{"formula": "Co3SrO6", "sg": "C2/m, #12", "xc": "r2SCAN+U", "V/N [A^3/atom]": 11.9}
{"formula": "AlV2Nb", "sg": "P4/mmm, #123", "xc": "DFT-r2SCAN", "V/N [A^3/atom]": 15.5}
{"formula": "InRhEr", "sg": "P-62m, #189", "lab value": "volume 20.55 Å³/atom (diffraction)", "xc": "DFT-r2SCAN", "V/N [A^3/atom]": 20.6}
{"formula": "Pt5Ni2Mo", "sg": "Pbam, #55", "xc": "DFT-r2SCAN", "V/N [A^3/atom]": 14.2}
{"formula": "PtSr2Ba2", "sg": "P4/mmm, #123", "xc": "DFT-r2SCAN", "V/N [A^3/atom]": 48.8}
{"formula": "PdIr2Ti3", "sg": "P4/mmm, #123", "xc": "DFT-r2SCAN", "V/N [A^3/atom]": 15.1}
{"formula": "AuSn3", "sg": "I-42m", "xc": "DFT-r2SCAN", "V/N [A^3/atom]": 24.9}
{"formula": "SnTiKCl6", "sg": "C2/c, #15", "xc": "r2SCAN+U+rVV10", "V/N [A^3/atom]": 29.1}
{"formula": "Pt2Nb5Ta4", "sg": "C2/m, #12", "xc": "DFT-r2SCAN", "V/N [A^3/atom]": 17.4}
{"formula": "Pd2Y3Ge4", "sg": "C2/m, #12", "xc": "DFT-r2SCAN", "V/N [A^3/atom]": 20.1}
{"formula": "Ga3V5", "sg": "I-4m2, #119", "xc": "DFT-r2SCAN", "V/N [A^3/atom]": 13.6}
{"formula": "MnI3", "sg": "C2/m, #12", "xc": "r2SCAN+U+rVV10", "V/N [A^3/atom]": 34.5}
{"formula": "ordered Ta0.5Nb0.5S2", "sg": "Pm, #6", "xc": "r2SCAN+rVV10", "V/N [A^3/atom]": 19.7}
{"formula": "Au2Cu3Ge", "sg": "Cmmm, #65", "xc": "DFT-r2SCAN", "V/N [A^3/atom]": 14.3}
{"formula": "NpSr2Tl2O6", "sg": "C2/m, #12", "xc": "DFT-r2SCAN", "V/N [A^3/atom]": 19.5}
{"formula": "HgSr2O2At2", "sg": "C2/m, #12", "xc": "r2SCAN+rVV10", "V/N [A^3/atom]": 27.0}